Calculated properties

B2C2Gd in P4/mbm, no. 127 | r²SCAN | calculated band gap 0.00 eV
BC16CrGa15V47 in Pm, no. 6 | r²SCAN | calculated band gap 0.00 eV
strontium magnesium zinc selenide SrMgZn3Se5 in P2_13, no. 198 | HSE06 | calculated band gap 2.70 eV
CoSbSe in P2_13, no. 198 | HSE06 | calculated band gap 1.20 eV
cesium hafnium rhenium nitride CsHfReN4 in P-3, no. 147 | HSE06 | calculated band gap 2.84 eV
silver indium gallium telluride Ag2InGaTe4 in I-4, no. 82 | HSE06+D3 | calculated band gap 1.27 eV [measured: AgGa0.5In0.5Te2 (alloy, I-42d): band gap = 1.16 eV (film, 295 K, optical absorption edge)]
CuGeLiS4Zn in I-4, no. 82 | HSE06 | calculated band gap 2.88 eV
hübnerite (MnO4W) | HSE06 | calculated band gap 3.17 eV
KC4Bi2Se in P2/m | r²SCAN+rVV10 | calculated band gap 0.00 eV
CeGeAsO6 in P312 | HSE06 | calculated band gap 3.69 eV
sodium indium telluride Na2In2Te3 in C2/m, no. 12 | r²SCAN | calculated band gap 1.30 eV
vanadium tungsten molybdenum oxide V4WMo3O22 in Cc, no. 9 | HSE06 | calculated band gap 2.47 eV